Compound & Space group & Method & Result & experiment \\
\hline
cubic InAs & Pa-3, cubic & PBEsol & volume 25.6 Å³ per atom & InAs (F-43m): volume 27.79 Å³/atom (diffraction) \\
orthorhombic GeS & Pnma, orthorhombic & rev-vdW-DF2 & density 4.137 g/cm³; mean distance to the nearest neighbour 2.459 Å; lattice constant a 10.62 Å; lattice constant b 3.687 Å; lattice constant c 4.293 Å; mean distance from the Ge site to its 3 nearest neighbours 2.464 Å & density 4.24 g/cm³ (orthorhombic, single crystal, calculated from X-ray cell), a = 10.44, b = 3.65, c = 4.3 Å (diffraction, on the paper's own axes) \\
rhombohedral BaCdF2Cl2 & R-3m, rhombohedral & PET-OMAD-S+D3(BJ) (machine-learned potential) & volume 22.9 Å³ per atom & - \\
rhombohedral NiAgPt2 & R-3m, rhombohedral & PBEsol & mean Fermi velocity 3.277 10⁵ m/s; spin polarisation near the Fermi level -60.86 %; largest spin moment on one atom 0.783 μB & - \\